{"compound": "ordered Ta0.5Nb0.5N", "space_group": "Imm2", "system": "+2.4% biaxial strain in the (001) plane", "method": "PBE", "volume [Å³/atom]": 11.3}
{"compound": "2H-copper indium oxide", "space_group": "P63/mmc", "system": "-2.4% biaxial strain in the (0001) plane", "method": "PBEsol", "volume [Å³/atom]": 13.2, "experimental value": "unstrained CuInO2 (R-3m): volume 13.60 Å³/atom (diffraction)"}
{"compound": "Rb2PtH4", "space_group": "I4/mmm", "method": "optB88-vdW", "volume [Å³/atom]": 20.6}
{"compound": "SnF2", "space_group": "P41212", "system": "+2% biaxial strain in the (110) plane", "method": "CHGNet 0.3.0 (machine-learned potential)", "volume [Å³/atom]": 19.4, "experimental value": "unstrained SnF2 (P212121): volume 18.11 Å³/atom (diffraction)"}
{"compound": "wurtzite MgSe", "space_group": "P63mc", "method": "CHGNet 0.3.0 (machine-learned potential)", "volume [Å³/atom]": 27.2}
{"compound": "Ta5Al2C3", "space_group": "R-3m", "system": "+2% biaxial strain in the (0001) plane", "method": "r2SCAN", "volume [Å³/atom]": 14.0}
{"compound": "TaWC2", "space_group": "R-3m", "method": "PET-OMat-S (machine-learned potential)", "volume [Å³/atom]": 10.8}
{"compound": "CsNS", "space_group": "Amm2", "method": "r2SCAN", "volume [Å³/atom]": 26.1}
{"compound": "SnSb", "space_group": "P-6m2", "method": "rSCAN", "volume [Å³/atom]": 27.2, "experimental value": "SnSb (Fm-3m): volume 28.79 Å³/atom (diffraction)"}
{"compound": "L12 TaRh3", "space_group": "Pm-3m", "method": "PBE", "volume [Å³/atom]": 14.7, "experimental value": "volume 14.38 Å³/atom (diffraction)"}
{"compound": "A-type scandium oxide", "method": "PET-OMat-S (machine-learned potential)", "volume [Å³/atom]": 11.3, "experimental value": "Sc2O3 (Ia-3): volume 11.92 Å³/atom (diffraction)"}
{"compound": "cubic germanium telluride", "space_group": "Fm-3m", "method": "PBEsol", "volume [Å³/atom]": 25.7, "experimental value": "volume 27.16 Å³/atom (diffraction)"}
{"compound": "HgZnSTe", "space_group": "P-4m2", "method": "r2SCAN", "volume [Å³/atom]": 27.0}
{"compound": "BiScAl2O6", "space_group": "I-42m", "method": "r2SCAN+rVV10", "volume [Å³/atom]": 10.0}
{"compound": "GeC", "space_group": "Cm", "system": "+2.4% uniaxial strain along [010]", "method": "PBEsol", "volume [Å³/atom]": 12.5}
{"compound": "ordered GaSe0.5S0.5", "space_group": "P-6m2", "method": "PET-OMAD-S+D3(BJ) (machine-learned potential)", "volume [Å³/atom]": 21.6}